First-principles data

C2 Si1 Ta1 (R3m)
functional: GGA-PBEsol
cell volume per atom: 12.2 A^3/atom

Ag1 Mo1 (Cmmm), -0.8% biaxial strain in the (100) plane
functional: PET-OMat-S (machine-learned potential)
cell volume per atom: 16.4 A^3/atom

S1 Se1 Sn1 (P6<sub>3</sub>mc)
functional: PBE+D3(BJ)
cell volume per atom: 22.9 A^3/atom

Y<sub>2</sub>Hf<sub>2</sub>O<sub>7</sub> pyrochlore, -2% uniaxial strain along [001]
functional: r²SCAN
cell volume per atom: 12.8 A^3/atom

S1 Se1 W1 (P-6m2), P-6m2 order with 30% unlike pairs
functional: PET-OMAD-S+D3(BJ) (machine-learned potential)
cell volume per atom: 17.6 A^3/atom

Li2CoTiO4 (P-1)
functional: MACE-MPA-0 (machine-learned potential)
cell volume per atom: 9.2 A^3/atom

Al1 Pt3 (I4/mcm)
functional: PET-OMat-S (machine-learned potential)
cell volume per atom: 15.1 A^3/atom

ordered Ba<sub>0.5</sub>Sr<sub>0.5</sub>Zr<sub>0.5</sub>Ti<sub>0.5</sub>O<sub>3</sub> (F-43m), at 5 GPa
functional: optB88-vdW
cell volume per atom: 13.2 A^3/atom

MoO3 (Cmcm)
functional: r2SCAN+rVV10
cell volume per atom: 12.3 A^3/atom
experiment: MoO3 (Pnma): volume = 12.68 Å³/atom (diffraction)

marcasite FeTe<sub>2</sub>
functional: GGA-PBE
cell volume per atom: 21.3 A^3/atom
experiment: volume = 21.44 Å³/atom (diffraction)

Mo2SeTe3 (P3m1), +1.5% biaxial strain in the (0001) plane
functional: rev-vdW-DF2
cell volume per atom: 24.6 A^3/atom

ordered Zn<sub>0.5</sub>Cd<sub>0.5</sub>Al<sub>2</sub>O<sub>4</sub> (F-43m)
functional: GGA-PBEsol
cell volume per atom: 10.0 A^3/atom

Ag1 Ga2 (P4/mmm)
functional: GGA-PBE
cell volume per atom: 18.9 A^3/atom

Co3 Ga8 Tm3 (Immm)
functional: GGA-PBE
cell volume per atom: 17.0 A^3/atom

ordered W<sub>0.5</sub>Mo<sub>0.5</sub> (Cmmm)
functional: PET-OMAD-S (machine-learned potential)
cell volume per atom: 15.5 A^3/atom

S1 Se1 Ti1 (R3m)
functional: PBE+D3(BJ)
cell volume per atom: 19.5 A^3/atom